{"compound": "monoclinic NaLi2NbSi4O12", "space_group": "P2/c, no. 13", "method": "r2SCAN", "calculated band gap Eg [eV]": 3.06}
{"compound": "monoclinic CaMgAl2Si2N6", "space_group": "Pc, no. 7", "method": "r2SCAN", "calculated band gap Eg [eV]": 4.30}
{"compound": "rhombohedral Sb2Se3", "space_group": "R-3m", "method": "G0W0 with spin-orbit coupling", "calculated band gap Eg [eV]": 0.21, "experimental value": "Sb2Se3 (orthorhombic, Pnma): band gap = 1.2 eV (0 K, approximate)"}
{"compound": "cubic SbAs3O6", "space_group": "P4332, no. 212", "method": "HSE06", "calculated band gap Eg [eV]": 4.95}
{"compound": "orthorhombic Cr3Mo2O12 (chromium molybdenum oxide)", "space_group": "Pbcn, no. 60", "method": "r2SCAN", "calculated band gap Eg [eV]": 1.58}
{"compound": "KLu2CuS4", "space_group": "Cmcm", "method": "HSE06", "calculated band gap Eg [eV]": 2.02}
{"compound": "YAgCdF6", "space_group": "P-6", "method": "HSE06", "calculated band gap Eg [eV]": 4.35}
{"compound": "triclinic VPO2F6", "space_group": "P1, no. 1", "method": "r²SCAN+rVV10", "calculated band gap Eg [eV]": 3.82}
{"compound": "tetragonal CsSc16N16 (cesium scandium nitride)", "space_group": "I4/mmm, no. 139", "method": "r2SCAN", "calculated band gap Eg [eV]": 0.00}
{"compound": "monoclinic Re2O7 (rhenium oxide)", "space_group": "P21/c, no. 14", "method": "r2SCAN", "calculated band gap Eg [eV]": 3.26}
{"compound": "tetragonal MoO3 (molybdenum oxide)", "space_group": "I41/a, no. 88", "method": "HSE06", "calculated band gap Eg [eV]": 2.65, "experimental value": "MoO3 (orthorhombic alpha-MoO3, Pnma): band gap = 3.2 eV"}
{"compound": "monoclinic YHfF7 (yttrium hafnium fluoride)", "space_group": "P21, no. 4", "method": "DD-r²SCANH with spin-orbit coupling", "calculated band gap Eg [eV]": 12.84}